First-principles data

| Formula | Space group | Functional | Remark | Magnetic moment [μB per atom] | observed |
|---|---|---|---|---|---|
| LiCrTaO4 | Imma, #74 | r²SCAN | - | 0.00 | - |
| CaCoPH | P4/nmm, #129 | r²SCAN | the magnetic order is undecided | 0.11 | - |
| IrVO4 | P-42_1m, #113 | GGA-PBE | - | 0.00 | - |
| monocalcium ferrite | C222_1, #20 | r2SCAN+U | - | 0.00 | - |
| Li2CaTiO4 | Pc | r2SCAN+U | - | 0.00 | - |
| TiGeSiO6 | Cc, #9 | HSE | - | 0.00 | - |
| Zr2FeAl3 | R-3m | GGA-PBE | - | 0.27 | - |
| V3Be | Pm-3n, #223 | GGA-PBE | - | 0.00 | - |
| V5Si3B | P63/mcm | GGA-PBE | - | 0.00 | - |
| KAlS2 | P2_12_12_1, #19 | HSEsol | - | 0.00 | - |
| KBS2O8 | C2, #5 | r²SCAN | - | 0.00 | - |
| La4N2S3 | C2/m, #12 | GGA-PBE | - | 0.00 | - |
| AlPO4 | P-3 | r2SCAN+rVV10 | - | 0.00 | - |
| Zr4Ir4Sn3 | P-43m, #215 | r²SCAN | - | 0.00 | - |
| GaAl2P3 | P3m1, #156 | r2SCANh | - | 0.00 | - |
| potassium hexafluorophosphate | R-3, #148 | r2SCAN+rVV10 | - | 0.00 | - |
| Ti2OTe2 | I4/mmm, #139 | r²SCAN | - | 0.00 | - |
| trivanadium pentoxide | Cmcm, #63 | GGA-PBE | - | 0.62 | - |
| CaHgF4 | I41/amd | r2SCAN+rVV10 | - | 0.00 | - |
| MnOF2 | Cc | r2SCAN+U | - | 0.00 | - |
| rubidium tetrachloroferrate(III) | P2_1/m, #11 | r2SCAN+U+rVV10 | the magnetic order is undecided | 0.00 | - |
| GdPt | Pnma, #62 | GGA-PBE | - | 0.00 | net moment = 3.35 μB/atom (at 4.2 K, from the spontaneous magnetisation) |
| BaNi2S2 | I4/mmm, #139 | r²SCAN | the magnetic order is undecided | 0.40 | - |
| Ta4Os2B3 | Cmcm, #63 | GGA-PBE | - | 0.00 | - |
| ScCrF5 | C2/m, #12 | GGA-PBEsol | - | 0.00 | - |
| Th7Co3 | P6_3mc, #186 | GGA-PBE | - | 0.00 | - |
| ScCr2B4 | Immm | r²SCAN | - | 0.00 | - |
| ZnMoN2 | P63/mmc | r²SCAN | - | 0.00 | - |
| MnNBr | Pmmn, #59 | r2SCAN+rVV10 | - | 1.00 | - |
| KGeOsO5 | C2/c, #15 | r²SCAN | - | 0.38 | - |
| CsNa2FeF6 | R-3, #148 | r2SCAN+U | - | 0.00 | - |
| LuTaON2 | Pnma | r²SCAN | - | 0.00 | - |